Computed values

YTaO4 in #119 by GW (G0W0@PBE) -> computed minimum direct energy gap 4.666 eV; vs expt.: YTaO4 (C2/c): optical gap 5.0 eV (single crystal, absorption edge from Tauc plots of polarized transmittance)
K2NaWF6 in #225 by WC -> density of states within about 0.2 eV of the Fermi energy 1.639 states/eV per atom
ScGaAl2N4 in #6 by DFT-PBE (remark: doubtful) -> harmonic average of the effective mass of holes over crystal directions 1.558 mₑ
MgNi4S6 in R-3, -0.5% uniaxial strain along [0001] by DFT-r2SCAN -> unit cell dimension a 5.881 angstrom, lattice parameter c 16.11 angstrom, crystallographic density Dx 4.661 g/cm3, average distance from each atom to its closest neighbor 2.315 angstrom, shortest S–neighbor distance in the first coordination shell 2.293 angstrom, longest S bond length in the first coordination shell 2.476 angstrom